DFT results

| compound | space group | case | theory | mean lattice thermal conductivity κ_L at room temperature (BTE, machine learning potential) [W m-1 K-1] | lattice thermal conductivity along the most conductive direction at room temperature from the Boltzmann transport equation with a machine-learned potential [W m-1 K-1] | lowest directional lattice thermal conductivity at room temperature from the Boltzmann transport equation with a machine-learning interatomic potential [W m-1 K-1] | ratio of largest to smallest principal lattice thermal conductivity at room temperature from the phonon Boltzmann equation with a machine-learnt potential | directionally averaged lattice thermal conductivity κ_L of the isotopically pure crystal at room temperature from the phonon BTE with an ML potential [W m-1 K-1] | average phonon linewidth-to-frequency ratio at room temperature from the Boltzmann transport equation with a machine-learned interatomic potential [%] | observed |
|---|---|---|---|---|---|---|---|---|---|---|
| β-tantalum oxynitride | - | temperature: 300 | Boltzmann equation in PET-MAD, on a structure that the potential relaxed and DFT didn't | 22.02 | 23.14 | 20.26 | 1.14 | 22.04 | 0.9 | - |
| cubic CeNiSn | F-43m, cubic | temperature: 300 | Boltzmann equation in PET-OMat (on a structure that the potential relaxed and DFT didn't) | 5.00 | 5.00 | 5.00 | 1.00 | 5.10 | 1.6 | - |
| orthorhombic aluminum tantalate | Pbcn, orthorhombic | temperature: 300 | Boltzmann equation in PET-MAD, on a structure that the potential relaxed and DFT didn't | 10.82 | 13.47 | 7.32 | 1.84 | 10.83 | 1.3 | AlTaO4 (C2/m): thermal conductivity 3.9 W/(m K) (polycrystal, 94.5% dense, 298 K, laser flash with DSC heat capacity) |
| Dy2O2Te | I4/mmm | temperature: 300 | Boltzmann equation in PET-OMat, on a structure that the potential relaxed and DFT didn't | 8.67 | 11.61 | 2.79 | 4.16 | 8.80 | 1.4 | - |
| monoclinic AgCl5La2S | Pm, monoclinic | temperature: 300 | Boltzmann equation in PET-MAD, on a structure that the potential relaxed and DFT didn't | 0.89 | 1.22 | 0.63 | 1.92 | 0.89 | 6.1 | - |
| orthorhombic scandium vanadate | Cmcm, orthorhombic | temperature: 300 | Boltzmann equation in PET-OMat, on a structure that the potential relaxed and DFT didn't | 8.12 | 9.92 | 6.66 | 1.49 | 8.13 | 1.8 | - |
| YbB2S4 | I422 | temperature: 300 | Boltzmann equation in PET-OMat, on a structure that the potential relaxed and DFT didn't | 6.18 | 11.61 | 3.47 | 3.35 | 6.33 | 1.9 | - |
| orthorhombic calcium bromide iodide | Pnma, orthorhombic | temperature: 300 | Boltzmann equation in PET-MAD, on a structure that the potential relaxed and DFT didn't | 1.00 | 1.65 | 0.54 | 3.06 | 1.00 | 3.0 | - |